Calculated properties

Al2PAs (R3m) by GFN1-xTB (tight binding) → volume 21.4 Å³/atom
CsSiN (P4/nmm) by GGA-PBEsol → volume 30.6 Å³/atom
Cd8Mg2S6TeSe3 (Pm), at 4 GPa by SevenNet-l3i5+D3(BJ) (machine-learned potential) → volume 24.9 Å³/atom
SnAg2Mn (Fm-3m) by OFR2 → volume 17.9 Å³/atom
Al4Au3Ru (P4/mmm) by GGA-PBEsol → volume 15.1 Å³/atom
AlIn3N2As2 (Cm) by PET-MAD-S 1.6 (machine-learned potential) → volume 19.8 Å³/atom
Cu2CdSiS3Te (Cm) by PET-MAD-S 1.6 (machine-learned potential) → volume 21.1 Å³/atom
C10H8Cl2AgI2N2 (P-1), -3.6% biaxial strain in the (001) plane by r²SCAN+D3(BJ)-ATM → volume 13.1 Å³/atom
HfNi2Si2 (I4/mmm), -1% uniaxial strain along [110] by SG4 → volume 13.2 Å³/atom
Cu4AgPt3 (Pmm2) by r2SCAN meta-GGA → volume 13.8 Å³/atom
Bi2Cd2O7 (C2/m) by r2SCAN meta-GGA → volume 16.6 Å³/atom
NiRh2Sr2 (Immm) by PET-OMat-S (machine-learned potential) → volume 22.0 Å³/atom
WTiO5 (Amm2), -1% (010) biaxial strain by GGA-PBEsol → volume 12.7 Å³/atom
Mg2Pb3Se5 (R-3m), +2% (11-20) biaxial strain by GGA-PBEsol → volume 25.7 Å³/atom
platinum (R-3m), -1% (0001) biaxial strain by r2SCAN meta-GGA → volume 15.2 Å³/atom; vs experimental value: unstrained Pt (Fm-3m): volume = 15.09 Å³/atom (diffraction)
W8Ti (I4/mmm) by GGA-PBEsol → volume 15.6 Å³/atom
Au3Mg (I4/mmm) by HSE06 hybrid DFT → volume 17.4 Å³/atom; vs experimental value: Au3Mg (Cmcm): volume = 16.92 Å³/atom (diffraction)
B6NP4As (P3m1), at 10 GPa by GFN1-xTB (tight binding) → volume 10.6 Å³/atom
KCuH3 (P63/mmc) by GGA-PBEsol → volume 12.6 Å³/atom
InAl5As3P3 (P3m1), -0.75% uniaxial strain along [11-20] by SevenNet-l3i5 (machine-learned potential) → volume 22.9 Å³/atom
NiPd2 (Pnma), non-spin-polarized by GGA-PBEsol → volume 13.2 Å³/atom
Ni9PdFeMn (P4mm) by GGA-PBEsol → volume 11.0 Å³/atom
ZnRu3Hf4 (P4/mmm) by r²SCAN+SOC → volume 17.0 Å³/atom
CdPb4Te5 (C2/m), at 3 GPa by GGA-PBEsol → volume 30.3 Å³/atom
Th3P4-type Sm3S4 by GGA-PBEsol → volume 21.1 Å³/atom; vs experimental value: volume = 22.27 Å³/atom (diffraction)
CuAg3Al3 (R3m) by GGA-PBEsol → volume 15.5 Å³/atom
ZnSn2PbS4 (P4mm) by r2SCAN meta-GGA → volume 23.7 Å³/atom
HgCs2Se2 (C2/m), +2.4% (001) biaxial strain by GGA-PBEsol → volume 43.4 Å³/atom; vs experimental value: unstrained HgCs2Se2 (Pbam): volume = 39.83 Å³/atom (100 K, diffraction)
Ni3N2 (R-3c) by r2SCAN meta-GGA → volume 9.3 Å³/atom
Al2AuSrGe (I4mm) by r2SCAN meta-GGA → volume 20.9 Å³/atom
Hg2SeTe (I-42m) by r2SCAN meta-GGA → volume 32.5 Å³/atom
BiMgRbCl6 (P312), at 4.5 GPa by r2SCAN meta-GGA → volume 26.6 Å³/atom